Computed values

Cd2In2O5 (space group No. 160)
functional: r2SCAN meta-GGA
theoretical band gap Eg: 0.62 eV

Nb2Si3C5 (space group No. 156)
functional: HSE06 hybrid DFT
theoretical band gap Eg: 0.00 eV

Mg2GeO4 (space group No. 227), +2% biaxial strain in the (001) plane, other dimensions held
functional: DFT (PBEsol)
theoretical band gap Eg: 2.93 eV
measured: Mg2GeO4 (spinel, Fd-3m): optical gap = 5.1 eV (film, spectroscopic ellipsometry)

PbSe2 (space group No. 205)
functional: HSE06 hybrid DFT
theoretical band gap Eg: 1.01 eV

MgTl2SiTe4 (space group I-42m), -1.5% uniaxial strain along [100]
functional: TASK
theoretical band gap Eg: 1.68 eV

SrTiSi2O7 (space group No. 63)
functional: HSE06 hybrid DFT
theoretical band gap Eg: 5.75 eV

TiP-type ZrAs (space group No. 194)
functional: HSE12
theoretical band gap Eg: 0.00 eV
measured: band gap = 0 eV (metallic, no gap)

YCuSn (space group No. 186)
functional: HISS+SOC
theoretical band gap Eg: 0.00 eV

1T-HfSe2, -2% uniaxial strain along [0001]
functional: HSE06+D3(BJ)
theoretical band gap Eg: 1.05 eV
measured: unstrained HfSe2 (P-3m1): band gap = 1.1 eV

Cu5Ge (space group P2/m)
functional: r²SCAN+SOC
theoretical band gap Eg: 0.00 eV

MgHg2Se2Te (space group No. 36)
functional: PBEsol0
theoretical band gap Eg: 0.93 eV

GaAl2As3 (space group I-4m2), +1.2% biaxial strain in the (110) plane
functional: HSE12
theoretical band gap Eg: 2.21 eV

SrHg3Ga (space group I4mm)
functional: HSE12
theoretical band gap Eg: 0.00 eV

MnGeAl (space group P4/nmm), on the lattice of MnCoAl
functional: WC
theoretical band gap Eg: 0.00 eV

ordered GaAs0.5Sb0.5 (space group No. 156), at 2 GPa
functional: GAM
theoretical band gap Eg: 0.00 eV
measured: GaAs0.5Sb0.5 (alloy, F-43m) at ambient pressure: band gap = 0.81 eV

Cs3AuO (space group P63/mmc)
functional: DD-r²SCANH
theoretical band gap Eg: 3.21 eV

Cd3Te2Cl2 (space group No. 199)
functional: PBE0-1/3+SOC
theoretical band gap Eg: 3.47 eV

Ga3VO7 (space group No. 160), +1% biaxial strain in the (11-20) plane
functional: HSE06 hybrid DFT
theoretical band gap Eg: 4.98 eV

ScZnCoGa (space group No. 216)
functional: DFT (PBEsol)
theoretical band gap Eg: 0.00 eV

CuInAl3GaO8 (space group No. 160), -1.5% biaxial strain in the (0001) plane, other dimensions held
functional: mBEEF
theoretical band gap Eg: 0.34 eV

Rb2NaGaI4 (space group No. 10), at 4 GPa
functional: r2SCAN meta-GGA
theoretical band gap Eg: 3.10 eV

NbNi2Si2 (space group No. 139)
functional: N12
theoretical band gap Eg: 0.00 eV

Heusler MnCo2Sn, +3% biaxial strain in the (001) plane
functional: MN15-L
theoretical band gap Eg: 0.00 eV

IrPtAl2 (space group No. 47)
functional: DFT-LDA
theoretical band gap Eg: 0.00 eV

SrNiF6 (space group R-3m), at 12 GPa
functional: DFT (PBEsol)
theoretical band gap Eg: 1.30 eV

LiYTe2 (space group I41/amd)
functional: WC
theoretical band gap Eg: 0.86 eV

Na2Te (space group No. 129)
functional: SG4
theoretical band gap Eg: 1.50 eV

Sr2MgAlIn2 (space group Cm), +0.75% uniaxial strain along [010]
functional: r²SCAN+D3(BJ)
theoretical band gap Eg: 0.00 eV

MoP (space group No. 187), +2.4% shear strain between [11-20] and [0001]
functional: r2SCAN meta-GGA
theoretical band gap Eg: 0.00 eV
measured: unstrained MoP (P-6m2): band gap = 0 eV (a metal, no gap)

Ac4Se3SBr4 (space group No. 121)
functional: HSE06 hybrid DFT
theoretical band gap Eg: 3.52 eV

Li4Al4Si3Ge (space group No. 215)
functional: PBE0
theoretical band gap Eg: 0.92 eV

InAlNSb (space group No. 160)
functional: HSE06 hybrid DFT
theoretical band gap Eg: 0.00 eV